Computed values

r2SCAN predicts that MoFe3Te4 (space group P-43m) (remark: doubtful) has an atomic volume of 26.0 Å³ per atom.

rMS-RPBEl predicts that Sc4LiCu2Zn (space group R-3m) (remark: doubtful: it includes the strain energy of another functional's geometry) has a formation enthalpy of -0.18 eV per atom.

MEAM (force field) predicts that HfGa2-type TiAl2 (+3% biaxial strain in the (001) plane) has an atomic volume of 16.9 Å³ per atom. When unstrained TiAl2 (Cmmm) is measured, the volume is 16.09 Å³/atom (diffraction).

r2SCAN gives B2 HfRu (space group Pm-3m) (+3% uniaxial strain along [111]) (remark: without LO-TO splitting) a highest phonon wavenumber at q = 0 (without LO–TO splitting) of 172 cm^-1.

PBEsol predicts that In2SSe2 (space group Cc) has a lowest zone-centre optic mode frequency (negative when imaginary) of 35.01 cm^-1.

HSE06 gives Na2LiMoO3F3 (space group R3) a unit-cell parameter a of 5.340 Å, a c of 15.15 Å, a density ρ of 3.380 g/cc and a nearest-neighbor distance averaged over all atoms of 1.959 Å.

LDA predicts that a freestanding sheet of Sn2SeTe (-2.4% biaxial strain in its plane) has an E(ε) − E(0) of 13.85 meV atom⁻¹ and a mean in-plane stress (σ_xx + σ_yy)/2 (negative in compression) of -4.033 N/m.

r2SCAN predicts that CsTlHg2Sb2 (space group P-3m1) has an atomic volume of 36.4 Å³ per atom.